{"compound": "Ba3ZrSn2O9", "space_group": "Cmmm", "method": "PBE0@PBE", "computed smallest direct gap [eV]": 4.435}
{"compound": "Pd4GeSn", "space_group": "P-6m2", "method": "MACE-MPA-0 (machine-learned potential)", "remark": "without LO-TO splitting", "top optical phonon [cm-1]": 210}
{"compound": "monoclinic Se3Cl2", "space_group": "#14", "system": "+2.4% [100] uniaxial strain", "method": "PBEsol+D3(BJ)", "mean electron mass [m_e]": 0.88}
{"compound": "Sn3GeSi2N8", "space_group": "Pm", "system": "+2% biaxial strain in the (001) plane", "method": "DFT (PBEsol)", "computed band gap [eV]": 0.94}
{"compound": "Ca3SbN", "space_group": "Pm-3m", "system": "-1% uniaxial strain along [110]", "method": "DFT (PBE)", "energy relative to the unstrained cell [meV/atom]": 0.860, "uniaxial stress, positive in tension [GPa]": -1.196}
{"compound": "orthorhombic Fe5Au4Ag intermetallic", "space_group": "#74", "method": "DFT (PBE)", "energy of formation [eV/atom]": 0.20}
{"compound": "tetragonal VWO5 (vanadium tungsten oxide)", "space_group": "#107", "system": "external pressure of 20 GPa", "method": "DFT (PBEsol)", "density of states within about 0.2 eV of the Fermi level [states/eV per atom]": 0.265}
{"compound": "HfTaSi2", "space_group": "R-3m", "system": "-1% uniaxial strain along [11-20]", "method": "DFT (PBEsol)", "lattice constant a [Å]": 3.662, "lattice constant c [Å]": 18.20, "density [g/cm³]": 9.862, "mean distance to the nearest neighbour [Å]": 2.577, "shortest distance from Hf to its first shell of neighbours [Å]": 2.633, "longest distance from Hf to its first shell of neighbours [Å]": 2.636}
{"compound": "SiTi", "space_group": "I-4m2", "method": "DFT (PBE)", "density of states within about 0.2 eV of the Fermi level [states/eV per atom]": 0.407, "mean Fermi velocity [10⁵ m/s]": 3.839}
{"compound": "tetragonal NaCa2Nb3O10 (sodium calcium niobium oxide)", "space_group": "#123", "method": "DFT (PBEsol)", "remark": "doubtful", "hole mass (harmonic mean over directions) [m_e]": 2.342}
{"compound": "orthorhombic SnGeSi2O8", "space_group": "#35", "system": "(100)-plane biaxial strain: -1.6%", "method": "DFT (PBEsol)", "hole mass (harmonic mean over directions) [m_e]": 1.338, "energy relative to the unstrained cell [meV/atom]": 10.37, "mean in-plane stress, positive in tension [GPa]": -11.07}
{"compound": "orthorhombic HfWO4 (hafnium tungsten oxide)", "space_group": "#65", "method": "LAK", "remark": "doubtful: it includes the strain energy of another functional's geometry", "energy of formation [eV/atom]": -2.78}
{"compound": "orthorhombic Al4PAs3", "space_group": "#38", "system": "(001)-plane biaxial strain: +2.25%", "method": "DFT (PBE)", "volume [Å³/atom]": 23.4}
{"compound": "La2InPbSi2", "space_group": "Imm2", "method": "MACE-MPA-0 (machine-learned potential)", "remark": "without LO-TO splitting", "top optical phonon [cm-1]": 293}
{"compound": "tetragonal CsRbF2 (cesium rubidium fluoride)", "space_group": "#123", "method": "PBE+D3", "bulk modulus [GPa]": 24}
{"compound": "hexagonal InS (indium sulfide)", "space_group": "#187", "method": "hybrid DFT (HSE06)", "computed smallest direct gap [eV]": 1.589, "measured": "InS (orthorhombic, Pnnm): smallest direct gap 2.58 eV (single crystal, 10 K, optical absorption)"}
{"compound": "monoclinic Ge3Si3N8", "space_group": "#6", "system": "under +3% shear between [100] and [010]", "method": "DFT (PBE)", "mean electron mass [m_e]": 0.40}
{"compound": "SrCu2As2", "space_group": "P-3m1", "system": "+2.4% biaxial strain in the (0001) plane, other dimensions held", "method": "optB88-vdW", "density of states within about 0.2 eV of the Fermi level [states/eV per atom]": 0.747}
{"compound": "IrGe", "space_group": "Pnma", "system": "+0.5% biaxial strain in the (001) plane", "method": "DFT (r2SCAN)", "lattice constant a [Å]": 5.598, "lattice constant b [Å]": 3.613, "lattice constant c [Å]": 6.234, "density [g/cm³]": 13.95, "mean distance to the nearest neighbour [Å]": 2.484, "shortest distance from Ir to its first shell of neighbours [Å]": 2.484, "measured": "IrGe (Pnma): a = 5.611, b = 3.49, c = 6.281 Å (diffraction, on the paper's own axes)"}
{"compound": "tetragonal CdHgTe2 (cadmium mercury telluride)", "space_group": "#123", "method": "DFT (PBE)", "density of states within about 0.4 eV of the Fermi level [states/eV per atom]": 0.418}
{"compound": "Mo6LiS8", "space_group": "R-3", "method": "LDA (VWN)", "remark": "doubtful", "density of states within about 0.4 eV of the Fermi level [states/eV per atom]": 0.537}
{"compound": "tetragonal CuSn3O4 (copper tin oxide)", "space_group": "#99", "system": "(001)-plane biaxial strain: +1%", "method": "vdW-DF-cx", "density of states within about 0.2 eV of the Fermi level [states/eV per atom]": 0.234, "energy relative to the unstrained cell [meV/atom]": 1.957, "mean in-plane stress, positive in tension [GPa]": 1.841}
{"compound": "monoclinic HfZr2N3 (hafnium zirconium nitride)", "space_group": "#11", "method": "DFT (PBE)", "energy of formation [eV/atom]": -1.76}
{"compound": "tetragonal TiCo2Al2 intermetallic", "space_group": "#139", "system": "(001)-plane biaxial strain: +1%", "method": "DFT (PBE)", "strain normal to the (001) plane [%]": -1.532}
{"compound": "CuCdGe2O6", "space_group": "R3", "method": "DFT (LDA)", "remark": "doubtful: the run may have ended in a false, metastable or unconverged electronic or spin state", "density of states within about 0.2 eV of the Fermi level [states/eV per atom]": 0.592, "largest spin moment on one atom [μB]": 0.000}
{"compound": "tetragonal Ni2AuSn intermetallic", "space_group": "#131", "method": "DFT (PBE)", "density [g/cm³]": 11.97, "mean distance to the nearest neighbour [Å]": 2.669, "lattice constant a [Å]": 6.170, "lattice constant c [Å]": 6.309}
{"compound": "tetragonal Li2PtH4 (lithium platinum hydride)", "space_group": "#139", "method": "hybrid DFT (HSE06)", "computed smallest direct gap [eV]": 3.283}
{"compound": "orthorhombic BiNbSe4 (bismuth niobium selenide)", "space_group": "#65", "method": "DFT (PBEsol)", "density [g/cm³]": 6.224, "mean distance to the nearest neighbour [Å]": 2.601, "lattice constant a [Å]": 9.291, "lattice constant b [Å]": 9.353, "lattice constant c [Å]": 3.793, "mean distance from the Se site to its first shell of neighbours [Å]": 2.562}
{"compound": "InAlP2", "space_group": "P-4m2", "method": "DFT (PBEsol)", "static permittivity": 12.1}
{"compound": "tetragonal Na2Al2SiGe", "space_group": "#99", "method": "DFT (LDA)", "density of states within about 0.2 eV of the Fermi level [states/eV per atom]": 0.165}
{"compound": "monoclinic Cd2ZnTe3 (cadmium zinc telluride)", "space_group": "#8", "system": "+0.5% [001] uniaxial strain", "method": "RPBE", "computed smallest direct gap [eV]": 0.718}
{"compound": "rhombohedral Ag3AsSe3", "space_group": "#161", "system": "(0001)-plane biaxial strain: +1%", "method": "PET-OMAD-S (machine-learned potential)", "volume [Å³/atom]": 22.4, "measured": "unstrained Ag3AsSe3 (R3c): volume 23.06 Å³/atom (diffraction)"}